Calculated properties

We ran LDA on In3AlP4 [P-43m] and found that its calculated bandgap is 1.07 eV. Experimentally, In3AlP4 (alloy, P63mc) has a band gap of 2.05 eV (nanostructure, 300 K, cathodoluminescence).

When the (100) surface of RhCuAl4 [I422] (9.0 Å film) is calculated with PBE, the calculated bandgap is 0.00 eV.

We ran HSEsol on the (100) surface plane of rutile TiO2 [P42/mnm] (t_film = 11.5 Å) and found that its calculated bandgap is 3.62 eV. As measured, bulk TiO2 (rutile, P42/mnm) has a band gap of 3.0 eV (bulk).

We ran PBEsol on the (001) surface of Pt3Ag2 [C2/m] (13.5 Å film) and found that its calculated bandgap is 0.00 eV.

We ran PBE on the (010) surface plane of TaGeSi [Fdd2] (t_film = 10.9 Å) and found that its calculated bandgap is 0.00 eV. Measurements on bulk TaGeSi (phase not stated) find a band gap of 0 eV (metallic, no gap).

We ran PBE+U on TiGe2O6 [C2] and found that its calculated bandgap is 3.71 eV.

We ran PBEsol on SnTiSrBaO6 [F-43m] (remark: doubtful) and found that its calculated bandgap is 3.11 eV.

We ran PBE+D3(BJ) on a two-dimensional structure of VMo2S4Se2 [Cm] (2L) and found that its calculated bandgap is 0.00 eV.

When a slab model of the (11-20) surface of GaP (≈8 Å thick, P → As substitution at the outermost P sites) is calculated with PBEsol, the calculated bandgap is 1.56 eV.

When Au2RbCs [P4/mmm] is calculated with BLYP, the calculated bandgap is 0.57 eV.

We ran PBE on the (100) surface plane of Fe2CsSiAs [I4mm] (t_film = 5.5 Å) and found that its calculated bandgap is 0.00 eV.

When the (11-20) surface plane of GaIn4P5 [R3m] (t_film = 6.2 Å) is calculated with r2SCAN, the calculated bandgap is 0.93 eV. In experiments on bulk Ga0.2In0.8P (alloy, F-43m), the band gap is 1.54 eV (single crystal, 300 K, direct, absorption).

When Ga2AlInO6 [R3] is calculated with PBEsol, the calculated bandgap is 2.61 eV.

We ran vdW-DF-cx on the (010) surface plane of NiPtZr2 [Amm2] (t_film = 6.7 Å) and found that its calculated bandgap is 0.00 eV.

When the (001) surface of HfCuGe [I4/mmm] (13.3 Å film) is calculated with PBEsol, the calculated bandgap is 0.00 eV.

When a two-dimensional structure of SnPbI6 [R3] (1L) is calculated with HSE06@PBE, the calculated bandgap is 1.52 eV.

When the (001) surface plane of GaPd2 [Pnma] (t_film = 11.7 Å) is calculated with PBEsol, the calculated bandgap is 0.00 eV.

We ran HSE06@PBE on YLaO3 [P-3m1] and found that its calculated bandgap is 5.72 eV.

We ran PBE on TiZr2HfO8 [C222] and found that its calculated bandgap is 3.06 eV.

When the (11-20) surface plane of Hg2MgS3 [P3m1] (t_film = 8.2 Å) is calculated with PBEsol, the calculated bandgap is 1.33 eV.

We ran PBE on NiCuAg [Cmcm] and found that its calculated bandgap is 0.00 eV.

When the (11-20) surface plane of Ga2PAs [P3m1] (t_film = 9.8 Å) is calculated with HSE06@PBE, the calculated bandgap is 1.97 eV. Measurements on bulk GaP0.5As0.5 (alloy, F-43m) find a band gap of 2.05 eV.

We ran HSE06@PBE on the (11-20) surface of Cd2SeTe [P3m1] (8.9 Å film) and found that its calculated bandgap is 2.25 eV.

We ran WC on the (001) surface plane of rutile SnO2 (t_film = 6.4 Å) and found that its calculated bandgap is 0.56 eV. Experiment gives bulk SnO2 (rutile, P42/mnm) a band gap of 3.8 eV (powder, UV-vis-NIR diffuse reflectance).